Simulation summary

Formula; Space group; Case; measured; Method; Remark; Result
C7H3ClN2O2; P-1; +2.25% biaxial strain in the (001) plane; -; HSE06+D3; -; "calculated smallest direct gap 3.900 eV; hole mass (harmonic mean over directions) 3.420 m_e; energy relative to the unstrained cell 0.348 meV/atom; mean in-plane stress, positive in tension 0.270 GPa"
orthorhombic Ca2CdAsBi; No. 36; lattice parameters set to Ca2CdSbBi values; -; r²SCAN; -; calculated smallest direct gap 0.642 eV
orthorhombic BiNS2F6; No. 65; +2.25% shear, axes [100] and [010]; -; revPBE0; -; calculated smallest direct gap 3.670 eV
Si; C2/m; +3.6% biaxial strain in the (010) plane, other dimensions held; unstrained Si (phase not stated): smallest direct gap = 3.4 eV (4.2 K, at Γ point); DD-r²SCANH; -; calculated smallest direct gap 1.605 eV
monoclinic ZnSnPb2S4; No. 6; -; -; vdW-DF2; -; calculated smallest direct gap 1.767 eV
Cd5Hg2Te7; R3m; +1.5% biaxial strain in the (0001) plane; -; PBEsol; doubtful: the gap is so narrow that the bands may be crossed or inverted; calculated smallest direct gap 0.068 eV
C10H4O2Se4; P-1; -; -; DD-r²SCANH; -; calculated smallest direct gap 2.479 eV
InGaP2; P3m1; -4.5% biaxial strain in the (0001) plane, other dimensions held; unstrained Ga0.5In0.5P (alloy, F-43m): band gap = 1.9 eV (298 K, direct, disordered, lattice-matched to GaAs, spectroscopic ellipsometry); HSE06@PBE; -; calculated smallest direct gap 1.763 eV
rhombohedral Al4B3P3As4; No. 160; -; -; SCAN; -; calculated smallest direct gap 0.844 eV
polar orthorhombic ZrO2; -; +1.5% biaxial strain parallel to (010); unstrained ZrO2 (monoclinic, P21/c): smallest direct gap = 5.3 eV (electron energy loss spectroscopy); HSE06; -; "calculated smallest direct gap 5.654 eV; hole mass (harmonic mean over directions) 2.087 m_e; energy relative to the unstrained cell 5.459 meV/atom; mean in-plane stress, positive in tension 5.302 GPa"
trigonal Bi2AcLi3; No. 164; -; -; N12-SX; -; "calculated smallest direct gap 0.956 eV; hole mass (harmonic mean over directions) 0.168 m_e"
tetragonal Hf3Ca4O10; No. 139; -; -; N12; -; calculated smallest direct gap 3.979 eV